Within GFN1-xTB (tight binding), CoNi2Si6 [P-3m1] (+4.5% shear strain between [1-100] and [0001]) is found to have a strain energy E_s of 1.330 meV atom⁻¹ and a shear stress of 0.678 GPa.

Cl2 Li5 P1 S4 [Amm2, orthorhombic] ((001) biaxial strain, ε = -1%) was studied in DFT-r2SCAN, where its cell volume per atom equals 18.2 Å³ per atom.

Within DFT-PBE, Ga1 In2 O6 Sc1 [R3, rhombohedral] is found to have an electron effective mass of 0.28 m₀.

Within PBE+U, Mn3AsF12 [Im-3m] is found to have a cell volume per atom of 16.1 Å³ per atom.

Within DFT-PBE, yttrium orthoscandate [P63/mmc, hexagonal] ((10-10) biaxial strain, ε = +1.2%) is found to have a unit-cell edge length c of 12.51 Å, a density of 4.355 g/cm3, an average nearest-neighbor distance of 2.118 Å, a minimum first-shell distance around O of 2.058 Å, a distance from O to its farthest first-shell neighbor of 2.320 Å and a strain along the (10-10) plane normal of -1.081 %. When unstrained YScO3 (perovskite, Pnma) is measured, the density is 4.931 g/cm³ (from unit-cell volume).

Within DFT-PBEsol, perovskite TiFeO3 ((100) biaxial strain, ε = -1%) (remark: not the ground state) is found to have a maximum site-projected spin moment of 3.582 Bohr magnetons, a strain energy E_s of 1.817 meV atom⁻¹ and an avg. in-plane stress (+ = tension) of -2.637 GPa. As measured, unstrained TiFeO3 (ilmenite, R-3) has an ordered moment of 4 μB (for Fe).

Ge1 Si1 [I-4m2, tetragonal] was studied in DFT-r2SCAN, where its density equals 4.950 g/cm3, its average nearest-neighbor distance equals 2.565 Å, its a equals 4.940 Å, its unit-cell edge length c equals 2.769 Å and its average Ge-site bond length (6 nearest neighbors) equals 2.633 Å.

Within DFT-PBE, Ga10 Ho2 Ni1 [I4/mmm, tetragonal] is found to have a cell volume per atom of 18.7 Å³ per atom.

Ba1 Mn1 Pd2 [P4/mmm, tetragonal] was studied in DFT-PBEsol, where its cell volume per atom equals 20.1 Å³ per atom.

CsCl-type TiRu (under uniaxial strain of +3% in the [001] direction) was studied in SevenNet-l3i5 (machine-learned potential), where its cell volume per atom equals 14.8 Å³ per atom. In experiments on unstrained TiRu (Pm-3m), the volume is 14.47 Å³/atom (diffraction).

O6 Pb2 Ti1 Zr1 [P4/mmm, tetragonal] was studied in DFT-PBEsol, where its electron effective mass equals 0.27 m₀.

Within DFT-PBEsol, S1 Se1 Zn2 [R3m, rhombohedral] is found to have a VRH shear modulus G of 31.43 GPa, a Hill-averaged Young's modulus of 82.19 GPa, a C11 of 121.1 GPa, a C12 of 49.82 GPa and a C13 of 42.52 GPa.

24R-carborundum [R3m, rhombohedral] ((0001) biaxial strain, ε = +1.5%) was studied in DFT-PBEsol, where its cell volume per atom equals 10.6 Å³ per atom. Measurements on unstrained SiC (24-layer polytype, R3m) find a volume of 10.37 Å³/atom (diffraction).

Within DFT (LDA), HfVS4 [C2/m] (no spin) is found to have a cell volume per atom of 17.9 Å³ per atom.

Ge1 O4 Si1 [Cmmm, orthorhombic] ((001) in-plane biaxial strain of +3%, no out-of-plane cell relaxation) was studied in DFT (LDA), where its strain energy E_s equals 24.84 meV atom⁻¹ and its avg. in-plane stress (+ = tension) equals 14.34 GPa.

CdMnS2 [P3m1] was studied in WC (remark: not the ground state), where its maximum site-projected spin moment equals 4.190 Bohr magnetons.

Ge1 N4 Si2 [Cc, monoclinic] ((001) in-plane biaxial strain of -2.25%, no out-of-plane cell relaxation) was studied in mBJ, where its electron effective mass equals 0.64 m₀.

Within GFN1-xTB (tight binding), As1 In2 P1 [P-4m2, tetragonal] (under uniaxial strain of +1.5% in the [001] direction) is found to have a strain energy E_s of 0.753 meV atom⁻¹ and a uniaxial stress (tension positive) of 0.572 GPa.

antiperovskite Ca3SnO [Pm-3m] was studied in WC, where its cell volume per atom equals 21.9 Å³ per atom. In the lab, it shows a volume of 22.59 Å³/atom (diffraction).

Mg1 O4 Sn1 Zn2 [P-42m, tetragonal] (under uniaxial strain of +1.6% in the [001] direction) was studied in PBE+D3 (remark: doubtful), where its hole effective mass (harmonic mean over directions) equals 1.702 m₀.

Within DFT (LDA), Ge2 N2 O1 [Cmc21, orthorhombic] ((100) biaxial strain, ε = -2.4%) is found to have a calculated energy band gap of 2.72 eV.

Within DFT-PBE, WZrGe2Si2 [Amm2] is found to have a N(E) within ~0.4 eV of E_F of 0.352 states/eV per atom.

Within DFT-r2SCAN, manganese tungsten oxide [Cmmm, orthorhombic] (nonmagnetic calculation) is found to have a calculated energy band gap of 0.00 eV.

3R-tungsten(IV) sulfide was studied in optB88-vdW, where its cell volume per atom equals 18.4 Å³ per atom. Measurements on WS2 (R3m) find a volume of 17.74 Å³/atom (diffraction).

Within RPBE, Au5 Sr1 [P6/mmm, hexagonal] is found to have a cell volume per atom of 22.9 Å³ per atom. Experiment gives it a volume of 21.10 Å³/atom (diffraction).

huntite-type ErFe3B4O12 [R32, rhombohedral] was studied in PBE+U, where its cell volume per atom equals 10.2 Å³ per atom. Experimentally, it has a volume of 10.03 Å³/atom (296 K, diffraction).

Pb3 Se5 Sn2 [C2/m, monoclinic] was studied in PET-MAD-S 1.6 (machine-learned potential), where its ΔE_f equals -0.58 eV per atom.

Cs2 Mn1 S2 [Ibam, orthorhombic] (under uniaxial strain of +1.5% in the [001] direction) was studied in WC, where its magnetic moment equals 1.00 μ_B/atom.

Within SevenNet-0 (machine-learned potential), InGaAlN3 [P3m1] is found to have a VRH shear modulus G of 75.28 GPa, a Hill-averaged Young's modulus of 195.7 GPa, a C11 of 281.1 GPa, a C12 of 109.2 GPa, a C13 of 89.27 GPa and a C33 of 329.2 GPa.

cadmoselite (cadmium(II) selenide) ((11-20) biaxial strain, ε = -1.6%) was studied in HSE06@PBE, where its calculated energy band gap equals 1.44 eV. In the lab, unstrained CdSe (hexagonal, P63mc) shows a band gap of 1.7 eV.

Within DFT-PBEsol, Ga4Al2P3Sb3 [Pm] (remark: doubtful) is found to have a VRH shear modulus G of 33.85 GPa, a Hill-averaged Young's modulus of 86.38 GPa, a Voigt-Reuss-Hill Poisson ratio ν_VRH of 0.276, a H_V (empirical estimate) of 5.111 GPa, a v_L (polycrystal) of 4.926 km/s and a S-wave velocity of the polycrystalline material of 2.740 km/s.

Within optB88-vdW, Bi1 S3 Sb1 [C2, monoclinic] ((001) biaxial strain, ε = +2%) is found to have an electron effective mass of 0.35 m₀.